## PtGeSe4 [C2/m]
GW (G0W0@r2SCAN) results
calculated smallest direct band-gap energy E_g,dir: 1.42 eV
quasi-particle pole strength at the valence band top: 0.75
quasiparticle weight at the conduction band minimum: 0.76
calculated band-gap energy (incl. SOC): 1.06 eV
calculated min. direct gap (incl. SOC): 1.37 eV

## AgIO3 [Pbca]
DFT-HSE06 results
calculated smallest direct band-gap energy E_g,dir: 3.90 eV
calculated band-gap energy (incl. SOC): 3.78 eV
calculated min. direct gap (incl. SOC): 3.85 eV
experiment: AgIO3 (Pca21): band gap 3.4 eV (approximate value)

## K3NpO2F5 [I4_1/amd]
DFT-HSE06 results
calculated smallest direct band-gap energy E_g,dir: 3.99 eV

## C4H4Br2O4 [P2_1/c]
DFT-HSE06 results
calculated smallest direct band-gap energy E_g,dir: 4.98 eV
calculated band-gap energy (incl. SOC): 4.94 eV

## GdPSe2S2 [P-1]
r2SCAN+rVV10 results
calculated smallest direct band-gap energy E_g,dir: 1.63 eV

## CoSb2O6 [P-31m]
DFT-HSE06 results
calculated smallest direct band-gap energy E_g,dir: 3.24 eV
calculated band-gap energy (incl. SOC): 3.16 eV
experiment: CoSb2O6 (P42/mnm): optical gap 1.82 eV (powder, UV-visible spectroscopy)

## BaIn2P2 (barium indium phosphide) [P2_1/m]
DFT-HSE06 results
calculated smallest direct band-gap energy E_g,dir: 0.95 eV
calculated band-gap energy (incl. SOC): 0.95 eV

## Tl2Cd3Cl8 (thallium cadmium chloride) [C2/m]
DFT-HSE06 results
calculated smallest direct band-gap energy E_g,dir: 4.65 eV
calculated band-gap energy (incl. SOC): 4.40 eV
calculated min. direct gap (incl. SOC): 4.52 eV